LaMn2Si2 (I4/mmm) by PBEsol -> atomic volume 16.5 Å³ per atom; vs experiment: volume = 18.03 Å³/atom (diffraction)
Co21Sn2B6 (Fm-3m), double counting: fixed, bands: pbesol, kelvin: 600 by PBEsol+DMFT at 600 K with a fixed double counting -> magnetic-ion contribution to the states at the poorer edge of the DMFT gap (0 if there is no gap or a wide band sets it) 0.00 %, average long-lived magnetic moment of the Co atoms from DMFT 0.39 Bohr magnetons
In4SeS5 (Imma), (001) surface by r2SCAN -> surface energy γ 0.25 J/m²
GePN3 (No. 4) by r2SCAN -> E_f -0.28 eV/atom